Calculated properties

With HSEsol, we obtain for a free-standing 2D crystal of ordered Mo<sub>0.25</sub>W<sub>0.75</sub>O<sub>2</sub> a CBM depth below vacuum of 5.22 eV. Calculations on PtTe (R-3m) with PBE+D3(BJ) yield a density of electronic states g(E) within roughly 0.2 eV on either side of the Fermi level of 0.478 states/eV per atom and a Fermi velocity averaged over the Fermi surface of 8.287 10⁵ m/s. Calculations on Ge<sub>2</sub>BiSbTe<sub>5</sub> (Cm) ((001)-plane biaxial strain: +1.6%, cell clamped out of plane) with DFT-PBEsol yield an average nearest-neighbor distance ⟨d<sub>NN</sub>⟩ of 2.849 Å, a shortest Te–neighbor distance in the first coordination shell of 2.727 Å and a longest Te bond length in the first coordination shell of 3.273 Å. Calculations on ordered Hf<sub>0.5</sub>Zr<sub>0.5</sub>SiO<sub>4</sub> (P1) with MACE-MPA-0 (machine-learned potential) yield an average volume per atom of 22.5 A^3/atom. Calculations on ordered In<sub>0.25</sub>Ga<sub>0.75</sub>P<sub>0.75</sub>As<sub>0.25</sub> (Cm) (biaxial ε<sub>∥</sub> = -3%, (001) plane) with DFT-PBEsol yield an average volume per atom of 21.1 A^3/atom. With DFT-PBE, we obtain for ordered CoGe<sub>0.5</sub>Si<sub>0.5</sub> (P2<sub>1</sub>) a shortest Si–neighbor distance in the first coordination shell of 2.326 Å and a longest Si bond length in the first coordination shell of 2.847 Å. With DFT (LDA), we obtain for AuLi<sub>2</sub>AsS<sub>4</sub> (P-42m) an average volume per atom of 19.8 A^3/atom. With r²SCAN0, we obtain for ScAl2InO6 (R3) (on the lattice of ScInGa2O6) a calculated minimum direct band gap of 5.840 eV. Calculations on BO<sub>2</sub>N (Pmm2) with AM05 yield an average volume per atom of 9.6 A^3/atom. With DFT-PBE, we obtain for CaZn<sub>2</sub>P<sub>2</sub> (P-3m1) (biaxial ε<sub>∥</sub> = -3%, (10-10) plane) a calculated minimum direct band gap of 0.906 eV. With PBE+D3(BJ), we obtain for ZrSe2 (P-3m1) (remark: doubtful) an average volume per atom of 24.2 A^3/atom. Calculations on fcc Cu with GFN1-xTB (tight binding) yield a polycrystalline longitudinal sound velocity of 3.620 km/s, a S-wave velocity of the polycrystalline material of 1.632 km/s and an elastic Debye temperature θ<sub>D</sub> of 227.6 K. Experiment gives it a longitudinal speed of sound of 4660 m/s (ultrasonic), a transverse speed of sound of 2.27 km/s (298 K) and a Debye temperature of 344 K (fcc, 0 K, from elastic constants). Calculations on LuNi2B2C (I4/mmm) with DFT-PBEsol yield a lattice constant a of 3.431 Å, a lattice constant c of 10.47 Å, a density ρ of 8.783 g/cc and an average nearest-neighbor distance ⟨d<sub>NN</sub>⟩ of 1.834 Å. Measurements on it find a = 3.464, c = 10.631 Å (diffraction). With rVV10, we obtain for SnO (Pmn2<sub>1</sub>) a Voigt–Reuss–Hill shear modulus of 11.90 GPa, an E<sub>Hill</sub> of 29.89 GPa and a ν<sub>H</sub> of 0.256. Calculations on Co9Cu5 (P3m1) with PET-OMat-S (machine-learned potential) yield a Voigt–Reuss–Hill shear modulus of 71.46 GPa, an E<sub>Hill</sub> of 187.9 GPa, a single-crystal elastic constant C11 of 287.1 GPa, a single-crystal elastic constant C12 of 140.5 GPa, a single-crystal elastic constant C13 of 91.60 GPa and a single-crystal elastic constant C33 of 303.6 GPa. Calculations on Ba<sub>2</sub>CoNbO<sub>6</sub> (P4/mmm) with MACE-MPA-0 (machine-learned potential) (remark: without LO-TO splitting) yield a top zone-centre optical mode of 573 cm⁻¹. Calculations on ordered Sc<sub>0.25</sub>Ga<sub>0.5</sub>Al<sub>0.25</sub>N (P3m1) (biaxial ε<sub>∥</sub> = +3.6%, (0001) plane) with GW (G0W0@PBE) yield a calculated bandgap of 2.87 eV. Calculations on a free-standing 2D crystal of ordered Sn<sub>0.5</sub>Ge<sub>0.5</sub>S<sub>2</sub> (uniaxial strain of +1% in the sheet plane, transverse to the shortest primitive vector) with DFT-PBE yield a strain energy of 0.735 meV/atom and an in-plane uniaxial stress (+ tensile, − compressive) of 0.716 N/m. With DFT-PBEsol, we obtain for NiSi2 (I4/mmm) an average volume per atom of 12.5 A^3/atom. In the lab, NiSi2 (Fm-3m) shows a volume of 13.17 Å³/atom (diffraction). Calculations on WSnTe<sub>4</sub> (P3m1) with rVV10 yield a density of electronic states g(E) within roughly 0.2 eV on either side of the Fermi level of 0.712 states/eV per atom. With SevenNet-l3i5 (machine-learned potential), we obtain for CdCrSi (C2) (remark: without LO-TO splitting) a top zone-centre optical mode of 458 cm⁻¹. With DFT-PBE, we obtain for Zr<sub>3</sub>CN<sub>2</sub> (C2/m) an average volume per atom of 12.4 A^3/atom. Calculations on ScInO<sub>3</sub> (R-3) with DFT-r2SCAN yield an average volume per atom of 12.3 A^3/atom. Calculations on bcc Fe (Im-3m) with DFT (LDA) yield a density of electronic states g(E) within roughly 0.2 eV on either side of the Fermi level of 0.949 states/eV per atom, a Fermi velocity averaged over the Fermi surface of 4.291 10⁵ m/s, a degree of spin polarisation around E<sub>F</sub> of 39.49 %, a Voigt–Reuss–Hill shear modulus of 117.4 GPa, an E<sub>Hill</sub> of 306.2 GPa and a single-crystal elastic constant C11 of 368.7 GPa. Measurements on it find a shear modulus of 81 GPa (bcc), a Young's modulus of 205 GPa (polycrystal, mean of compiled measurements) and a C11 of 237 GPa (α, bcc, single crystal, 298 K).